Calculations on Hf2Nb4C3 in C2/m with HSE06 yield a calculated band gap of 0.00 eV. Calculations on Ca2PoTe in P4/mmm with r2SCAN+D4 yield a calculated band gap of 1.85 eV. Calculations on a (110) film of AuAg8 (thickness ≈ 12 Å, indexed as {100} in the underlying cubic cell, In substituted for the outermost Ag) with HSE06 yield a calculated band gap of 0.00 eV. Calculations on ordered NaCdAs0.25P0.75 in P-43m with mTASK yield a calculated band gap of 1.27 eV. Calculations on the (100) SrRuSi3 surface in I4mm (film 8.4 angstroms in thickness) with HSEsol yield a calculated band gap of 0.00 eV. Calculations on ordered Ba0.5Sr0.5AuAs0.75P0.25 in C2 with PBEsol (remark: doubtful: it relaxed to a cell whose proportions differ from the given one's by over 8%) yield a calculated band gap of 0.00 eV. With HSE06, we obtain for a (100) film of MnGe4Se5 (thickness ≈ 9 Å) a calculated band gap of 1.31 eV. With mTASK, we obtain for the (110) ThIrBi surface in F-43m (film 9.6 angstroms in thickness) a calculated band gap of 0.24 eV. With HSE06, we obtain for the (11-20) Sr2Ca4La surface in P3m1 (film 7.8 angstroms in thickness) a calculated band gap of 0.00 eV. Calculations on LaLuO3 in P3m1 with HSE06@PBE yield a calculated band gap of 5.97 eV. When LaLuO3 (Pnma) is measured, the optical gap is 5.6 eV (at an unstated temperature, on a single crystal). Calculations on the (10-10) LuPdAl surface in P-62m (film 6.2 angstroms in thickness) with PBEsol yield a calculated band gap of 0.00 eV. With HSEsol, we obtain for Hf3N4 in C2/m a calculated band gap of 1.86 eV. As measured, Hf3N4 (cubic (c-Hf3N4), I-43d) has a band gap of 1.8 eV. Calculations on the (11-20) LaTlSeTe surface in R3m (film 8.9 angstroms in thickness) with HSE06 yield a calculated band gap of 2.24 eV. Calculations on Sr2ZnPBi in P2_1/m with r2SCAN+SOC yield a calculated band gap of 0.52 eV. With r2SCAN+D3(BJ)-ATM, we obtain for the (10-11) surface of Pt4Ag in R-3m (4.8 Å film) a calculated band gap of 0.00 eV. Calculations on MnO in P4_2/mmc with PBEsol yield a calculated band gap of 0.00 eV. In the lab, MnO (manganosite, Fm-3m) shows a band gap of 3.6 eV. Calculations on the (10-10) surface of RuB in P63/mmc (12.3 Å film) with HSE06 yield a calculated band gap of 0.00 eV. Calculations on Sc2Ni3Zn in P6_3/mmc with HSE06 yield a calculated band gap of 0.00 eV. With HSE06, we obtain for the (10-11) Ta6Nb surface in R-3 (film 8.2 angstroms in thickness) a calculated band gap of 0.00 eV. Calculations on a (010) film of Ba2InPbP (approximately 10 Å thick, indexed in the ordered unit cell, with Al on the outermost In sites) with HSE06 yield a calculated band gap of 0.56 eV. With PBEsol, we obtain for the (110) CrIrAl2 surface in Fm-3m (film 6.4 angstroms in thickness) a calculated band gap of 0.00 eV. With DD-r2SCANH, we obtain for HfMo2O8 in Pmn21 a calculated band gap of 6.00 eV. With HSE12, we obtain for the (110) Y4ScCu5 surface in P4/mmm (film 4.8 angstroms in thickness) a calculated band gap of 0.00 eV. Calculations on Cs5HBr4 in I4/mmm with HSE06 yield a calculated band gap of 3.64 eV. Calculations on the (11-20) Fe5Si surface in P-3m1 (film 5.9 angstroms in thickness) with HSE12s yield a calculated band gap of 0.00 eV. With HSE06, we obtain for a (001) film of BiAlO3 (approximately 10 Å thick, indexed in the ordered unit cell, with La on the outermost Bi sites) a calculated band gap of 4.26 eV. With HSE06, we obtain for the (110) CaY2Se4 surface in Imma (film 5.8 angstroms in thickness) a calculated band gap of 3.02 eV. With HSE06, we obtain for the (10-10) surface of MnGe in P6/mmm (7.2 Å film) a calculated band gap of 0.00 eV. Experimentally, bulk MnGe (P213) has a band gap of 0 eV (a metal, no gap). Calculations on the (010) Pb6S2SeTe3 surface in C2/m (film 6.6 angstroms in thickness) with PBEsol yield a calculated band gap of 0.00 eV. Calculations on the (110) Y3Sc7 surface in C2/m (film 9.0 angstroms in thickness) with HSE06 yield a calculated band gap of 0.00 eV. With PBEsol, we obtain for AgHgSCl in Pmma a calculated band gap of 1.27 eV. Calculations on SrIn5 in Cmmm with HISS yield a calculated band gap of 0.00 eV.